Formula & Space group & Case & Method & Remark & Result & lab value \\
\hline
CdLaAsO & P4/nmm & - & GGA-PBEsol & doubtful & static dielectric constant 27.9 & - \\
L12 Ir3Ti & - & -1% isotropic strain within the (001) plane & SevenNet-0 (machine-learned potential) & - & volume 14.5 Å³ per atom & unstrained Ir3Ti (Pm-3m): volume 14.21 Å³/atom (diffraction) \\
MgAg2SnS4 & P-42m & -2% biaxial strain in the (001) plane & r²SCAN & - & lowest optical phonon at the zone centre (negative if imaginary) 32.10 cm⁻¹ & - \\
BaNbNO2 & P4mm & - & GGA-PBEsol & doubtful & mean electronic relative permittivity 6.235; long-wavelength refractive index (mean over directions) 2.497 & - \\
Cu3Au-type InPt3 & - & uniaxial strain ∥ [001]: +2.4% & r²SCAN+SOC & - & volume 16.3 Å³ per atom & unstrained InPt3 (Pm-3m): volume 15.86 Å³/atom (diffraction) \\
MgZnO2 & Cmmm & at 1.5 GPa & HSE & - & calculated smallest direct gap 3.814 eV & MgZnO2 (alloy, P63mc): band gap 4.5 eV (film) \\
Al3CoTi2 & R-3m & - & TPSS & - & density of states within about 0.2 eV of the Fermi level 1.004 states/eV per atom & - \\
GaHfCo2 & P4/mmm & +1.5% isotropic strain within the (001) plane & r²SCAN & doubtful & energy relative to the unstrained cell 3.292 meV/atom & - \\
magnesium tantalate & Imm2 & - & r²SCAN & - & hole mass (harmonic mean over directions) 1.543 m_e & - \\
CaBa3S4 & P4/mmm & cell parameters taken from Ba3CaSe4 & GGA-PBEsol & - & lowest optical phonon at the zone centre (negative if imaginary) -74.92 cm⁻¹; mean electronic relative permittivity 4.816; long-wavelength refractive index (mean over directions) 2.195; birefringence (extraordinary less ordinary index) 0.001 & - \\
Mo2CaO4 & I41/amd & uniaxial strain ∥ [100]: +1.2% & GGA-PBEsol & - & lowest optical phonon at the zone centre (negative if imaginary) -326.7 cm⁻¹ & - \\
IrNaS2 & R3m & - & r²SCAN+D3(BJ)-ATM & - & mean electronic relative permittivity 8.482; long-wavelength refractive index (mean over directions) 2.912 & - \\
Ag3TiAl4 & P4/mmm & on the lattice of Ag3CoAl4 & GGA-PBEsol & - & density of states within about 0.2 eV of the Fermi level 0.309 states/eV per atom & - \\
barium orthogermanate & I4/mmm & - & GGA-PBEsol & without LO-TO splitting & highest zone-center phonon frequency 520 cm⁻¹ & - \\
Ca3CoC4 & C2/m & +0.5% biaxial strain in the (100) plane & r²SCAN & without LO-TO splitting & highest zone-center phonon frequency 1644 cm⁻¹ & - \\
Ti5Te & Cmmm & at 12 gigapascals & PET-OMAD-S (machine-learned potential) & - & volume 15.5 Å³ per atom & - \\